First-principles data

rhombohedral PbBi2Te4 (R-3m) by HSE06+D3 → calculated band gap 0.8 eV [experiment: band gap 0.23 eV (an indirect gap, at 17 K, by angle-resolved photoemission, on a single crystal)]
orthorhombic TaNbO5 (Pnma) by DD-r2SCANH with spin-orbit coupling → calculated band gap 5.0 eV
triclinic Zn6VO4(PO4)3 (P1) by r²SCAN → calculated band gap 3.8 eV
monoclinic ditantalum pentoxide (C2) by DD-RSH-CAM with spin-orbit coupling → calculated band gap 4.6 eV [experiment: Ta2O5 (phase not stated): band gap 3.9 eV]
trigonal InSiTe3 (P-31m) by HSE06+D3 → calculated band gap 0.8 eV
orthorhombic Nb2AsO6F (Imma) by G0W0 with spin-orbit coupling → calculated band gap 2.9 eV
tetragonal Hf3GeO8 (I-42m) by an optimally tuned hybrid with spin-orbit coupling → calculated band gap 7.1 eV
Ca2Nb2O7 (P-1) by HSE06 → calculated band gap 5.7 eV [experiment: Ca2Nb2O7 (phase not stated): band gap 4.3 eV (powder)]
monoclinic SrGa4O7 (C2/c) by HSE06 → calculated band gap 4.3 eV
wurtz-kesterite Li2ZnSnS4, start: r²SCAN by GW (G0W0 from r2SCAN) → calculated band gap 4.0 eV [experiment: band gap 2.87 eV (powder, diffuse reflectance)]
orthorhombic LiMgCd (Cmcm) by r²SCAN → calculated band gap 0.0 eV
tetragonal ordered Hg0.2Cd0.8Te (I-4) by HSE06 → calculated band gap 1.2 eV [experiment: Hg0.2Cd0.8Te (alloy, F-43m): band gap 1.05 eV (300 K, optical transmission)]
NaNd5Se8 (I-4) by r2SCAN+rVV10 (remark: 4f levels left out) → calculated band gap 1.9 eV
InSbO4 (P2/c) by DD-r2SCANH with spin-orbit coupling → calculated band gap 4.0 eV
tetragonal Ac5GeTe4 (I4/m) by GGA-PBEsol → calculated band gap 0.0 eV
CaWN3 (C2/m) by HSE06 → calculated band gap 1.4 eV
tetragonal tin difluoride (P4_12_12) by HSE06 → calculated band gap 4.3 eV
trigonal Cs2PtC2 (P-3m1) by r²SCAN → calculated band gap 1.4 eV
rhombohedral LiYSe2 (R-3m) by HSE06 → calculated band gap 2.4 eV
orthorhombic K2Cd2Si2O7 (C222_1) by PBE0 → calculated band gap 5.0 eV
Ca4Ti3O10 (Pbca) by HSE06 → calculated band gap 4.0 eV
tetragonal CuInSiSe4 (I-4) by DD-r2SCANH with spin-orbit coupling → calculated band gap 2.2 eV
chalcopyrite AgGaSe2 (I-42d) by TASK → calculated band gap 1.5 eV [experiment: band gap 1.83 eV (direct)]
orthorhombic ordered ZrGe0.5Si1.5 (Pmmn) by r²SCAN → calculated band gap 0.0 eV